Simulation summary

Task: estimate the vdW-DF3-opt2 result for CaMgSi (Pnma, #62).
Answer: compressional wave velocity vp 6.91 km/s, transverse sound speed cT 4.29 km/s and TD 499 K

Task: estimate the r2SCAN+rVV10 result for fcc Ir (Fm-3m).
Answer: compressional wave velocity vp 5.64 km/s, transverse sound speed cT 3.30 km/s and TD 450 K
When it is measured, the longitudinal speed of sound is 5.416 km/s (cubic, 0 K), the transverse speed of sound is 3.14 km/s (cubic, 0 K) and the Debye temperature is 420 K (calorimetric, limit T to 0 K).

Task: estimate the optB88-vdW result for δ-WC.
Answer: compressional wave velocity vp 6.98 km/s, transverse sound speed cT 4.23 km/s and TD 632 K
In experiments on it, the longitudinal speed of sound is 6.89 km/s (ultrasonic), the transverse speed of sound is 4.4 km/s (ceramic, 98.5% dense, sound velocity measurement) and the Debye temperature is 493 K (hexagonal, calorimetric, computed per mole of metal atoms only, low-temperature specific heat).

Task: estimate the SCAN result for hcp Y.
Answer: compressional wave velocity vp 4.19 km/s, transverse sound speed cT 2.50 km/s and TD 255 K
Experiment gives it a longitudinal speed of sound of 4280 m/s (α), a transverse speed of sound of 2420 m/s (α) and a Debye temperature of 245 K (hcp, from elastic constants).

Q: What does revPBE+D3 give for C40 VSi2 (P6422, #181)?
A: The compressional wave velocity vp is 9.36 km/s, the transverse sound speed cT is 5.91 km/s and the TD is 846 K.
Experiment gives it a longitudinal speed of sound of 8.76 km/s (by ultrasonic measurement), a transverse speed of sound of 5.54 km/s (by ultrasonic measurement) and a Debye temperature of 660 K (calorimetric, low-temperature specific heat).

Task: estimate the LAK result for wurtzite InN (P63mc).
Answer: compressional wave velocity vp 5.73 km/s, transverse sound speed cT 3.09 km/s and TD 405 K
In the lab, InN (P63mc) shows a Debye temperature of 660 K (298 K).

Q: What does r²SCAN give for hcp Tm (P63/mmc)?
A: The compressional wave velocity vp is 3.13 km/s, the transverse sound speed cT is 1.90 km/s and the TD is 200 K.
When it is measured, the longitudinal speed of sound is 3.009 km/s (293 K), the transverse speed of sound is 1.809 km/s (293 K) and the Debye temperature is 200 K (compiled low-temperature limit).

Task: estimate the GGA-PBE result for Ce3Pd3Bi4 (I-43d).
Answer: compressional wave velocity vp 3.34 km/s, transverse sound speed cT 1.77 km/s and TD 200 K

Task: estimate the LAK result for alpha-Cr.
Answer: compressional wave velocity vp 7.15 km/s, transverse sound speed cT 4.71 km/s and TD 639 K
Experimentally, it has a longitudinal speed of sound of 6850 m/s (A2 (bcc), 323 K), a transverse speed of sound of 3980 m/s, or 3.98 km/s (A2 (bcc), 323 K) and a Debye temperature of 630 K (calorimetric, low-temperature limit).

Task: estimate the OFR2 result for B2 TmCd.
Answer: compressional wave velocity vp 3.40 km/s, transverse sound speed cT 1.82 km/s and TD 205 K

Task: estimate the rev-vdW-DF2 result for β-Mg2Si.
Answer: compressional wave velocity vp 7.61 km/s, transverse sound speed cT 4.79 km/s and TD 567 K
In the lab, it shows a Debye temperature of 578 K (from elastic constants, from measured elastic constants).

Q: What does PBE+D3 give for hcp Co (P63/mmc, #194)?
A: The compressional wave velocity vp is 6.48 km/s, the transverse sound speed cT is 3.55 km/s and the TD is 535 K.
Measurements on it find a longitudinal speed of sound of 5.73 km/s (polycrystal), a transverse speed of sound of 3.1 km/s (293 K) and a Debye temperature of 380 K (hcp, calorimetric, from specific heat between θ/2 and θ).

Task: estimate the r2SCAN+D4 result for ZnWO4 (P2/c, #13).
Answer: compressional wave velocity vp 5.52 km/s, transverse sound speed cT 2.70 km/s and TD 404 K

Q: What does optB88-vdW give for α-La2S3?
A: The compressional wave velocity vp is 4.92 km/s, the transverse sound speed cT is 2.65 km/s and the TD is 300 K.
Experiment gives it a Debye temperature of 317 K (α).

Q: What does PBE+D3 give for DyCuGe (P63mc, #186)?
A: The compressional wave velocity vp is 4.54 km/s, the transverse sound speed cT is 2.69 km/s and the TD is 335 K.

Q: What does rVV10 give for Tl (P63/mmc)?
A: The compressional wave velocity vp is 1.90 km/s, the transverse sound speed cT is 0.757 km/s and the TD is 79.1 K.
In the lab, Tl (P63/mmc) shows a longitudinal speed of sound of 1630 m/s (hcp), a transverse speed of sound of 480 m/s, or 0.48 km/s and a Debye temperature of 78.5 K (calorimetric, low-temperature limit).

Q: What does r2SCAN+D4 give for rutile CrO2 (P42/mnm, #136)?
A: The compressional wave velocity vp is 9.25 km/s, the transverse sound speed cT is 5.00 km/s and the TD is 773 K.

Q: What does rVV10 give for Fe2As (P4/nmm, #129)?
A: The compressional wave velocity vp is 4.82 km/s, the transverse sound speed cT is 2.13 km/s and the TD is 298 K.
In the lab, it shows a Debye temperature of 296 K (polycrystal, calorimetric, low-temperature specific heat).

Task: estimate the r2SCAN+D3 result for C15 CsBi2.
Answer: compressional wave velocity vp 2.44 km/s, transverse sound speed cT 1.22 km/s and TD 121 K
When CsBi2 (Fd-3m) is measured, the Debye temperature is 123 K (single crystal, calorimetric, low-temperature specific heat).

Q: What does GGA-PBEsol give for Ti3AlC2 MAX phase?
A: The compressional wave velocity vp is 8.96 km/s, the transverse sound speed cT is 5.57 km/s and the TD is 789 K.
Experimentally, it has a longitudinal speed of sound of 8880 m/s (312 MAX phase), a transverse speed of sound of 5440 m/s, or 5.44 km/s (312 MAX phase) and a Debye temperature of 758 K (polycrystal, from elastic constants, ultrasonic pulse-echo).

Task: estimate the r²SCAN result for chalcopyrite CdSiP2.
Answer: compressional wave velocity vp 5.96 km/s, transverse sound speed cT 3.29 km/s and TD 391 K
In experiments on it, the Debye temperature is 282 K (chalcopyrite).

Task: estimate the OFR2 result for gamma′-Ni3Al (Pm-3m, #221).
Answer: compressional wave velocity vp 6.66 km/s, transverse sound speed cT 3.59 km/s and TD 528 K
When it is measured, the Debye temperature is 467 K (Cu3Au type, calorimetric, from fit over 10 to 15 K, heat capacity).

Q: What does MS2 give for Ba-I?
A: The compressional wave velocity vp is 2.12 km/s, the transverse sound speed cT is 1.27 km/s and the TD is 101 K.
As measured, Ba (Im-3m) has a longitudinal speed of sound of 2080 m/s (bcc, 293 K), a transverse speed of sound of 1160 m/s (W type (bcc)) and a Debye temperature of 110 K (bcc).

Task: estimate the r2SCAN+D3 result for Nb2AlC MAX phase.
Answer: compressional wave velocity vp 7.41 km/s, transverse sound speed cT 4.36 km/s and TD 590 K
Experiment gives Nb2AlC (P63/mmc) a longitudinal speed of sound of 7.12 km/s (by ultrasonic pulse echo, on a polycrystal), a transverse speed of sound of 4306 m/s (211 MAX phase) and a Debye temperature of 540 K (211 MAX phase, calorimetric).